r2SCAN predicts that tetragonal Ru8W (space group #139) has an elastic stiffness constant C33 of 484.7 GPa, an elastic stiffness constant C44 of 235.4 GPa, a Voigt-Reuss-Hill Poisson ratio ν_VRH of 0.275, a polycrystalline longitudinal elastic wave velocity v_l of 6.529 km s⁻¹, a polycrystalline transverse sound velocity of 3.637 km s⁻¹ and a θ_D from the mean sound velocity of 502.5 K.
PBEsol gives cubic GaWF6 (space group #216) an atomic volume of 17 Å3/atom.
MACE-MPA-0 (machine-learned potential) gives monoclinic Nb2Mg2O7 (space group #12) an atomic volume of 14 Å3/atom.
OFR2 predicts that Al2PAs (space group Pmn21) (+1.2% uniaxial strain along [010]) has an average electron effective mass of 0.33 m₀.
PBEsol gives tetragonal PbRuBa2S6 (space group #123) (P = 3 GPa) a computed energy gap of 0.0 eV.
rev-vdW-DF2 gives rhombohedral Tl2O (space group #166) (remark: doubtful) an average electron effective mass of 0.16 m₀.
PET-OMat-S (machine-learned potential) gives triclinic Nb2TaCr2N5 (space group #1) a K_0 of 248 GPa.
HSE06 gives huntite-type Al3YB4O12 (P = 12 GPa) a computed smallest valence-to-conduction band gap at the same k-point of 7.597 eV. Experimentally, Al3YB4O12 (R32) at ambient pressure has an optical gap of 7.5 eV (ultraviolet transmission cutoff).
DD-PBE0 gives tetragonal Bi2OS2 (space group #129) ((001)-plane biaxial strain: -2.25%, cell clamped out of plane) a computed energy gap of 1.2 eV. In experiments on Bi2OS2 (P4/nmm), the optical gap is 0.99 eV (from a Tauc plot that assumes a direct transition, at an unstated temperature, by diffuse reflectance, on a powder).
HSE12s predicts that monoclinic Cr6Ti2C4AsP3 (space group #8) (at the lattice parameters of Ti2V6C4AsP3) has a near-Fermi-level density of states (DOS, window half-width ≈ 0.4 eV) of 0.281 states/eV per atom, a spin polarization near E_F of 6.51 % and a largest local magnetic moment (spin contribution) of 2.802 μB.
LDA gives orthorhombic GaIn4B2P7 (space group #44) (+2% equibiaxial strain in (010)) a computed energy gap of 0.3 eV.
PET-OMat-S (machine-learned potential) gives orthorhombic VSi2C3 (space group #36) a K_0 of 189 GPa.
PBEsol predicts that tetragonal MnCu2GeS4 (space group #121) has an atomic volume of 19 Å3/atom.
r2SCAN predicts that tetragonal Mn2LaSr2O7 (space group #107) (FM spin arrangement) has a magnetization M of 0.6 Bohr magnetons per atom.
PET-MAD-S 1.6+D3(BJ) (machine-learned potential) predicts that trigonal MgSr2H6 (space group #164) (+1% [11-20] uniaxial strain) has an E(ε) − E(0) of 0.324 meV/atom and a tension-positive uniaxial stress of 0.876 GPa.
PBEsol predicts that triclinic BiSbSe3 (space group #2) has an atomic volume of 30 Å3/atom.
HSE06 gives hexagonal ordered Ta0.5Nb0.5B2 (space group #191) a computed energy gap of 0.0 eV.
r2SCAN gives MoCo3NiSi7 (space group Pmm2) an enthalpy of formation of -0.3 eV/atom.
r2SCAN gives orthorhombic MoTaB (space group #63) an enthalpy of formation of -0.6 eV/atom.
HSE06 gives NiC2N2SeS (space group Cm) (spins up-up-down) a largest local magnetic moment (spin contribution) of 1.535 μB.
r2SCAN+SOC gives orthorhombic AlZnBa2 (space group #44) (-1.5% equibiaxial strain in (100)) (remark: doubtful: the k-mesh, or the interpolation on it, may be too coarse) a near-Fermi-level density of states (DOS, window half-width ≈ 0.2 eV) of 0.758 states/eV per atom and a Fermi velocity averaged over the Fermi surface of 3.781 10⁵ m/s.
r2SCAN+D3(BJ) gives orthorhombic HgSe (space group #62) an atomic volume of 27 Å3/atom. In the lab, HgSe (F-43m) shows a volume of 28.07 Å³/atom (diffraction).
PET-MAD-S 1.6 (machine-learned potential) gives tetragonal Mo3B2 (space group #127) an atomic volume of 11 Å3/atom.
HSE06+D3(BJ) predicts that monoclinic Sc4SSeTe4 (space group #8) has a computed energy gap of 1.3 eV.